Calculated properties

Task: estimate the r²SCAN result for CmAs (space group Fm-3m, No. 225).
Answer: formation energy -1.62 eV/atom

Q: What does r²SCAN give for B1 In1 O3 (space group C2, No. 5)?
A: The formation energy is -2.18 eV/atom.

Q: What does r²SCAN give for Au2 C1 Ti2 (space group P-3m1, No. 164)?
A: The formation energy is -0.64 eV/atom.

Q: What does r2SCAN+rVV10 give for Ge1 Mn1 O4 (space group Pbcn, No. 60)?
A: The formation energy is -1.93 eV/atom.

Task: estimate the r²SCAN result for Ca1 N36 Na9 Zr24 (space group P-1, No. 2).
Answer: formation energy -1.60 eV/atom

Q: What does r²SCAN give for C2 Ti1 V2 (space group Immm, No. 71)?
A: The formation energy is -0.73 eV/atom.

Q: What does r²SCAN give for orthorhombic Sm2TiO5?
A: The formation energy is -3.69 eV/atom.

Q: What does r²SCAN give for YZn3P3 (space group P63/mmc)?
A: The formation energy is -0.75 eV/atom.

Task: estimate the r²SCAN result for Ti8SnGe7Sb4Te4 (space group Cmm2).
Answer: formation energy -0.49 eV/atom

Q: What does r²SCAN give for Ti2BeZn (space group Fm-3m)?
A: The formation energy is -0.15 eV/atom.

Task: estimate the r²SCAN result for B1 La1 Ni1 (space group P4/nmm, No. 129).
Answer: formation energy -0.38 eV/atom

Task: estimate the r²SCAN result for Ca4Tc5O20 (space group I41/a).
Answer: formation energy -2.12 eV/atom

Task: estimate the r2SCAN+rVV10 result for NaAlSnP2 (space group P3m1).
Answer: formation energy -0.49 eV/atom

Q: What does r2SCAN+rVV10 give for Al1 I5 Nb1 Te2 (space group C2/m, No. 12)?
A: The formation energy is -0.57 eV/atom.

Q: What does r2SCAN+rVV10 give for La4 Pt1 Se3 (space group Cmmm, No. 65)?
A: The formation energy is -1.99 eV/atom.

Q: What does r2SCAN+U give for Ge2 O10 Ti1 V2 (space group P4_2/mnm, No. 136)?
A: The formation energy is -2.40 eV/atom.

Task: estimate the r2SCAN+rVV10 result for Cd1 Te4 Tl2 (space group I-4, No. 82).
Answer: formation energy -0.23 eV/atom

Q: What does r²SCAN give for Fe1 Ni3 (space group I4/mmm, No. 139)?
A: The formation energy is -0.10 eV/atom.

Task: estimate the r²SCAN result for Al7 At1 Au23 La16 Ni1 (space group P1, No. 1).
Answer: formation energy -0.83 eV/atom

Q: What does r2SCAN+rVV10 give for Ca3 Eu1 S2 Se2 (space group I4/mmm, No. 139)?
A: The formation energy is -2.39 eV/atom.

Q: What does r²SCAN give for Hg1 La4 N30 Y26 (space group P4/mmm, No. 123)?
A: The formation energy is -1.84 eV/atom.

Task: estimate the r²SCAN result for As1 B1 O6 Si1 (space group C2, No. 5).
Answer: formation energy -2.18 eV/atom

Task: estimate the r²SCAN result for Nb2 O3 V1 (space group P4/mmm, No. 123).
Answer: formation energy -2.19 eV/atom

Task: estimate the r²SCAN result for Ga2 Mg1 Mn1 N4 (space group Pmn2_1, No. 31).
Answer: formation energy -0.55 eV/atom

Q: What does r2SCAN+rVV10 give for Cu3SbS3 (space group P213)?
A: The formation energy is -0.21 eV/atom.
In the lab, Cu3SbS3 (P21/c) shows a formation enthalpy of -189.3 kJ/mol (powder, 298 K, EMF with solid electrolyte).

Q: What does r²SCAN give for Al7 Au1 O48 W12 (space group P1, No. 1)?
A: The formation energy is -2.45 eV/atom.

Q: What does r2SCAN+rVV10 give for As1 F1 Se1 (space group P2_1/c, No. 14)?
A: The formation energy is -1.01 eV/atom.

Task: estimate the r²SCAN result for Cr1 Nb15 O48 Sr8 (space group P1, No. 1).
Answer: formation energy -3.07 eV/atom

Q: What does r²SCAN give for Al1 C3 Ti2 W2 (space group P6_3/mmc, No. 194)?
A: The formation energy is -0.57 eV/atom.

Task: estimate the r²SCAN result for Co3 Ga2 Mn3 (space group Pmmm, No. 47).
Answer: formation energy -0.21 eV/atom

Task: estimate the r2SCAN+rVV10 result for B3 Br1 H12 Na4 (space group P2/c, No. 13).
Answer: formation energy -0.53 eV/atom

Task: estimate the r²SCAN result for La4 N5 Zr1 (space group I4, No. 79).
Answer: formation energy -1.60 eV/atom